DFT results

| formula | symmetry | case | theory | remark | result | experiment |
|---|---|---|---|---|---|---|
| rhombohedral Al4C3 | R-3m | neutral C-on-Al antisite (4-fold site), under -1.5% of biaxial strain in the (0001) plane, 28-atom cell | HSE06 | doubtful | theoretical largest E$_g$ near the Fermi energy 0.664 eV; net magnetic moment of the simulation cell (spin only) 0.997 Bohr magnetons | undoped Al4C3 (R-3m): band gap = 2.3 eV (single crystal, optical absorption) |
| Hf1 S6 Zr2(11$\bar{2}$0) slab | P$\bar{3}$m1, #164 | 9.3 Å film | LDA | - | ionization potential (IP) 5.4 eV | - |
| Cl4 Nb1 | C2/m, #12 | - | PBE+D3(BJ) | - | theoretical largest E$_g$ near the Fermi energy 0.970 eV; theoretical energy gap between occupied and unoccupied states 0.970 eV | - |
| ordered In$_{0.5}$Ga$_{0.5}$Se | R3m, #160 | Va$_{In}$[0], 28-atom cell, from the pure elements | PBE+D3(BJ) | - | defect formation energy 3.0 eV | - |
| Ag1 Au3 | R$\bar{3}$m, #166 | Va$_{Au}$[0] (site 4 of 4), 32-atom cell | WC | doubtful | DOS within ~0.4 eV of E$_F$ 0.344 states/eV per atom | - |
| C1 Si3 | P3m1, #156 | - | r2SCAN | - | DOS within ~0.4 eV of E$_F$ 0.156 states/eV per atom | - |
| TiSi | Cmmm | (100) surface, 10.8 Å film | PBEsol | - | surface energy 1.7 J/m^2 | - |
| trigonal LiNbO$_3$ | - | - | RPBE | doubtful: it includes the strain energy of another functional's geometry | formation energy from the elements -2.4 eV atom⁻¹ | formation enthalpy = -1365.2 kJ/mol (hexagonal, 298 K) |